Calculated properties

At the PBE level, LuFe6Ge3Si3 [P-6m2, #187] (↑↓↑↓ spin stacking of (0001) planes) (remark: doubtful: it includes the strain energy of another functional's geometry) shows an energy relative to the ferromagnetic start of -24.28 meV per Fe atom.
At the PBEsol level, Pb2SSe [R-3m, #166] (remark: doubtful: it includes the strain energy of another functional's geometry) shows a formation energy of -0.53 eV/atom.
According to GLLB-SC, Ge2N2O [Imm2] (-3% uniaxial strain along [010]) has an electron effective mass of 0.35 m_e.
According to optB88-vdW, TiAsCl [P3m1, #156] (+3% biaxial strain in (0001), no Poisson relaxation) has a lowest optical phonon at the zone centre (negative if imaginary) of 108.8 cm⁻¹.
At the PBEsol level, LiCuS [P-42m, #111] shows a volume of 13.9 Å³/atom.
According to SevenNet-l3i5+D3(BJ) (machine-learned potential), In3GaTe2Se2 [P3m1, #156] (remark: without LO-TO splitting) has a highest zone-center phonon of 240 cm-1.
At the r2SCAN level, hexagonal diamond Si [P63/mmc] (+2.4% biaxial strain in the (0001) plane) shows a calculated band gap of 0.58 eV. In the lab, unstrained Si (4-layer polytype, P63/mmc) shows a band gap of 1.2 eV (optical transmission).
At the EAM (force field) level, alpha-titanium [P63/mmc, #194] (+1.5% uniaxial strain parallel to [0001]) shows a volume of 17.8 Å³/atom. Experiment gives unstrained Ti (P63/mmc) a volume of 17.66 Å³/atom (diffraction).
At the HSE06@PBE level, a sheet of Hf2Pt2Se3S5 (+0.75% biaxial strain in its plane) shows a calculated band gap of 1.67 eV.
According to CHGNet 0.3.0 (machine-learned potential), CdO [F-43m] (remark: without LO-TO splitting) has a highest zone-center phonon of 316 cm-1. As measured, CdO (rocksalt, Fm-3m) has a highest zone-centre phonon of 262 cm⁻¹ (infrared measurements).
According to PBE+U, Sr4MnFeO6 [Cc, #9] has a volume of 15.9 Å³/atom.
According to rSCAN, GeSi3O8 [Pmmm, #47] (remark: doubtful: it includes the strain energy of another functional's geometry) has a formation energy of -2.55 eV/atom.